When AgInSiSe4 (I-4, no. 82) is calculated with PBEsol, the heat of formation is -0.41 eV per atom.

We ran r²SCAN on Hf-site Zr (Zr_Hf) (next to 4 C and 2 N) in Hf2NbCN2 (I4mm, no. 107) (1 in every 10 substituted) and found that its average DOS within approximately ±0.4 eV of the Fermi level is 0.300 states/eV per atom.

When a (11-20) slab of Sr3SSe2 (P-3m1, no. 164) (film thickness 8.7 Å) is calculated with HSE06, the average nearest-neighbor distance is 2.946 Å, the geometric slab thickness excluding atomic radii is 6.687 Å and the closest atom–atom distance is 2.884 Å.

When a (101) slab of Fe5Co4Ni (P4/m, no. 83) (film thickness 10.3 Å) is calculated with r²SCAN, the surface energy σ is 2.76 J/m2.

When Sc2MnGe2 (P4/mbm, no. 127) is calculated with HISS (remark: not the ground state), the calculated bandgap is 0.00 eV.

When the (110) surface of Y2PtIn (P4/mmm) (10.0 Å film) is calculated with HSE06, the calculated bandgap is 0.00 eV.

We ran r²SCAN on the neutral Ni vacancy (V_Ni) (site 4 of 7) in CoPdNi10 (Imm2, no. 44) (simulation box of 36 atoms) and found that its avg. 1NN radial relaxation around the defect (+ outward, − inward) is -0.034 Å and its maximum host-atom displacement Δr_max is 0.056 Å.

When a (0001)-oriented film of RuIr2Co2 (~10 Å thick, indexed on the ordered crystal's axes) is calculated with PBEsol+DMFT, the maximum PM-phase persistent d-shell moment is 0.575 Bohr magnetons, the maximum short-time (τ = 0) d-shell moment is 1.574 Bohr magnetons and the effective mass enhancement is 1.598.

We ran r²SCAN on Y2AgZn3Ga4 (P-4m2) and found that its average DOS within approximately ±0.4 eV of the Fermi level is 0.324 states/eV per atom.

When Cd substituting for Cu in AgCuO2 (P63/mmc) (1 in 8) is calculated with r2SCAN+D3(BJ)-ATM, the average DOS within approximately ±0.4 eV of the Fermi level is 0.260 states/eV per atom, the spin polarization ratio near the Fermi energy is 18.00 %, the total spin moment m_s of the cell is 14.53 Bohr magnetons and the maximum atom-resolved spin moment is 0.974 Bohr magnetons.

We ran r²SCAN on NbMo2Pt2Si6 (Cm, no. 8) and found that its Debye temperature from elastic constants is 399.6 K.

We ran r²SCAN on the neutral N vacancy (V_N) (next to 1 Si) in Mg2SnSiN4 (P2221, no. 17) (supercell size: 32 atoms, reference: pure elements) and found that its defect formation enthalpy ΔH_f is 3.43 eV.

When the (10-10) surface of GaBiTe2 (R-3m) (5.1 Å film) is calculated with HSE06, the calculated bandgap is 0.32 eV.

When a neutral W antisite on the Mo site (W_Mo) (site 1 of 2) in WMoSe3Te (Pmm2, no. 25) (supercell size: 24 atoms, reference: pure elements) is calculated with HSE06 (remark: doubtful: it includes the strain energy of another functional's geometry), the defect formation enthalpy ΔH_f is 0.36 eV.

We ran HSE03 on a (010) slab of Ba3Zn2P4 (C2/m, no. 12) (film thickness 8.6 Å) and found that its ionization potential (IP) is 2.85 eV.

When Lu-site Pd (Pd_Lu) in LuVO4 (lutetium vanadate) (C2/c, no. 15) (1 in every 4 substituted) is calculated with r²SCAN, the ΔE_sub is 11.06 eV.

When a (100) slab of KCuO2 (potassium cuprate(III)) (Cmcm, no. 63) (film thickness 11.2 Å) is calculated with GAM, the conduction band minimum below the vacuum level is 3.52 eV.

When Zn substituting for Al in BaSr2AlO4F (I4/mcm) (1 in 4) is calculated with r²SCAN, the cell parameter a is 6.890 Å, the c is 11.33 Å, the ⟨d_NN⟩ (dopant site, 4-fold coordination) is 1.912 Å and the relative change in volume per atom is 0.831 %.

Experimentally, Bi0.5Na0.5TiO3 (rhombohedral perovskite, R3c) has a band gap of 3.3 eV. When NaBiTi2O6 (NBT) (P4mm, no. 99) is calculated with DD-RSH-CAM, the calculated largest E_g near the Fermi energy is 4.901 eV and the calculated E_LUMO − E_HOMO is 4.901 eV.

We ran PBEsol on a (11-20) slab of Ta4Mo3 (R3m, no. 160) (film thickness 11.3 Å) and found that its surface energy σ is 2.86 J/m2.

We ran PBEsol on a (100) slab of Nb5Pd2 (I4/mmm, no. 139) (film thickness 4.9 Å) and found that its surface energy σ is 2.51 J/m2.

When Ni-site Ga (Ga_Ni) (site 2 of 3) in Ba6Ni5O15 (R32, no. 155) (1 in every 5 substituted) is calculated with SCAN+rVV10, the total spin moment m_s of the cell is 1 Bohr magnetons and the maximum atom-resolved spin moment is 0.545 Bohr magnetons.

We ran PBEsol on V6GeSb (Pm-3, no. 200) and found that its average DOS within approximately ±0.4 eV of the Fermi level is 1.143 states/eV per atom.

We ran r2SCAN+SOC on the (10-10) surface of Pd2Au3CuSn6 (P-3m1) (10.9 Å film) (remark: doubtful: it includes the strain energy of another functional's geometry) and found that its surface energy σ is 0.81 J/m2.